We ran LDA on fluorite CaF2 and found that its elastic constant C33 is 186 GPa, its elastic constant C44 is 38.8 GPa and its elastic constant C66 is 38.8 GPa. As measured, CaF2 (Fm-3m) has a C44 of 33.4 GPa (fluorite, single crystal) and a C66 of 33.8 GPa (fluorite, single crystal).
We ran revPBE on spinel CdCr2Se4 and found that its elastic constant C33 is 83.1 GPa, its elastic constant C44 is 32.1 GPa and its elastic constant C66 is 32.1 GPa.
When TaV2 Laves phase (Fd-3m, #227) is calculated with optB86b-vdW, the elastic constant C33 is 264 GPa, the elastic constant C44 is 30.3 GPa and the elastic constant C66 is 30.3 GPa.
We ran HSE06 on BaZnF4 (Cmc21) and found that its elastic constant C33 is 83.5 GPa, its elastic constant C44 is 18.4 GPa and its elastic constant C66 is 27.6 GPa.
When cubic perovskite KZnF3 is calculated with HSE06+D3, the elastic constant C33 is 144 GPa, the elastic constant C44 is 36.8 GPa and the elastic constant C66 is 36.8 GPa. As measured, it has a C44 of 38.1 GPa.
We ran PBE0 on B2 TlBr and found that its elastic constant C33 is 38.2 GPa, its elastic constant C44 is 6.3 GPa and its elastic constant C66 is 6.3 GPa. In the lab, it shows a C44 of 7.56 GPa (cubic, single crystal, 293 K).
We ran rev-vdW-DF2 on hcp Gd (P63/mmc) and found that its elastic constant C33 is 73.5 GPa, its elastic constant C44 is 20.1 GPa and its elastic constant C66 is 23.4 GPa. In experiments on it, the C33 is 71.9 GPa (hcp, single crystal, 298 K) and the C44 is 20.8 GPa (hexagonal, single crystal, 298 K).
When Bi12GeO20 (I23) is calculated with LDA, the elastic constant C33 is 141 GPa, the elastic constant C44 is 29.8 GPa and the elastic constant C66 is 29.8 GPa. When it is measured, the C44 is 25.5 GPa (cubic, single crystal).
When jacobsite (MnFe2O4) is calculated with PBE+D3 (remark: D3 may have made this false), the elastic constant C33 is 200 GPa, the elastic constant C44 is 64.1 GPa and the elastic constant C66 is 64.1 GPa.
We ran PBE on zinc-blende ZnS (F-43m, #216) and found that its elastic constant C33 is 96.8 GPa, its elastic constant C44 is 46.0 GPa and its elastic constant C66 is 46.0 GPa. Experiment gives ZnS (F-43m) a C44 of 45.1 GPa (cubic, single crystal, 302 K).
When rhombohedral BiFeO3 (R3c, #161) is calculated with vdW-DF-cx, the elastic constant C33 is 147 GPa, the elastic constant C44 is 38.8 GPa and the elastic constant C66 is 44.8 GPa. When it is measured, the C44 is 40 GPa (by acoustic pump-probe spectroscopy, on a single crystal).
We ran r2SCAN on ZnTe and found that its elastic constant C33 is 71.4 GPa, its elastic constant C44 is 33.7 GPa and its elastic constant C66 is 33.7 GPa. Measurements on ZnTe (F-43m) find a C44 of 31.1 GPa (cubic, single crystal, 298 K).
When hcp Sc (P63/mmc) is calculated with PBEsol, the elastic constant C33 is 107 GPa, the elastic constant C44 is 32.5 GPa and the elastic constant C66 is 34.2 GPa. In experiments on it, the C33 is 107 GPa (single crystal), the C44 is 27.7 GPa (single crystal) and the C66 is 29.8 GPa (hcp, 300 K).
We ran MS2 on cubic ScF3 and found that its elastic constant C33 is 252 GPa, its elastic constant C44 is 18.4 GPa and its elastic constant C66 is 18.4 GPa.
We ran LDA on alpha-Sn (Fd-3m, #227) and found that its elastic constant C33 is 66.9 GPa, its elastic constant C44 is 30.2 GPa and its elastic constant C66 is 30.2 GPa. In experiments on Sn (Fd-3m), the C44 is 36.2 GPa (gray tin, 300 K).
We ran r2SCAN+rVV10 on LiCaAlF6 (LiCAF) and found that its elastic constant C33 is 114 GPa, its elastic constant C44 is 55.9 GPa and its elastic constant C66 is 40.1 GPa.
We ran LAK on Ru and found that its elastic constant C33 is 605 GPa, its elastic constant C44 is 172 GPa and its elastic constant C66 is 181 GPa. In the lab, it shows a C33 of 624.2 GPa (hcp, single crystal, 298 K, adiabatic), a C44 of 189.2 GPa (hexagonal, single crystal, 293 K, ultrasonic) and a C66 of 187.4 GPa (hexagonal, single crystal, 298 K).
We ran RPBE on matlockite-type SrClF (P4/nmm, #129) and found that its elastic constant C33 is 46.5 GPa, its elastic constant C44 is 18.8 GPa and its elastic constant C66 is 20.6 GPa. In experiments on it, the C33 is 76.8 GPa (ultrasonic and Brillouin scattering), the C44 is 28.7 GPa (ultrasonic and Brillouin scattering) and the C66 is 31.5 GPa (ultrasonic and Brillouin scattering).
When hcp Ho (P63/mmc) is calculated with LAK, the elastic constant C33 is 95.3 GPa, the elastic constant C44 is 30.3 GPa and the elastic constant C66 is 28.3 GPa. As measured, it has a C33 of 79.6 GPa (hexagonal, single crystal, 298 K) and a C44 of 26.1 GPa (hcp, 300 K).
When Cs2AgBiCl6 double perovskite (Fm-3m, #225) is calculated with PBE0, the elastic constant C33 is 37.1 GPa, the elastic constant C44 is 7.8 GPa and the elastic constant C66 is 7.8 GPa. In experiments on it, the C44 is 8.55 GPa (single crystal, 293 K, Brillouin light scattering).
We ran PBE+D3 on GdAlO3 perovskite (Pnma) and found that its elastic constant C33 is 367 GPa, its elastic constant C44 is 136 GPa and its elastic constant C66 is 150 GPa.
We ran RPBE on MnWO4 (P2/c) and found that its elastic constant C33 is 230 GPa, its elastic constant C44 is 42.0 GPa and its elastic constant C66 is 8.9 GPa.
When chalcopyrite CuGaS2 is calculated with revPBE+D3, the elastic constant C33 is 116 GPa, the elastic constant C44 is 49.4 GPa and the elastic constant C66 is 50.2 GPa.
When monticellite (CaMgSiO4) (Pnma) is calculated with PBE+D3, the elastic constant C33 is 221 GPa, the elastic constant C44 is 60.6 GPa and the elastic constant C66 is 49.0 GPa.
We ran r2SCANh on pyrite FeS2 (Pa-3) and found that its elastic constant C33 is 387 GPa, its elastic constant C44 is 123 GPa and its elastic constant C66 is 123 GPa. Experimentally, it has a C44 of 109.4 GPa (pyrite, single crystal, 298 K).
When modified-fluorite RuO2 is calculated with vdW-DF2, the elastic constant C33 is 403 GPa, the elastic constant C44 is 140 GPa and the elastic constant C66 is 140 GPa. As measured, it has a C44 of 144 GPa (cubic Pa-3, Brillouin scattering).
When pyrite-type PtAs2 is calculated with rev-vdW-DF2, the elastic constant C33 is 300 GPa, the elastic constant C44 is 69.4 GPa and the elastic constant C66 is 69.4 GPa.
When triclinic NaCaB5O6(OH)6·5H2O (P-1, #2) is calculated with revPBE, the elastic constant C33 is 40.6 GPa, the elastic constant C44 is 12.7 GPa and the elastic constant C66 is 10.3 GPa.
When wolframite InNbO4 is calculated with rVV10, the elastic constant C33 is 262 GPa, the elastic constant C44 is 65.3 GPa and the elastic constant C66 is 53.4 GPa.
We ran RPBE on AlSb and found that its elastic constant C33 is 73.7 GPa, its elastic constant C44 is 36.2 GPa and its elastic constant C66 is 36.2 GPa. Experiment gives AlSb (F-43m) a C44 of 40.76 GPa.
When 3C-SiC is calculated with HSE06, the elastic constant C33 is 416 GPa, the elastic constant C44 is 261 GPa and the elastic constant C66 is 261 GPa. Measurements on it find a C44 of 256 GPa (cubic).
We ran OFR2 on zinc-blende HgTe and found that its elastic constant C33 is 52.0 GPa, its elastic constant C44 is 19.8 GPa and its elastic constant C66 is 19.8 GPa. Experiment gives it a C44 of 22.2 GPa.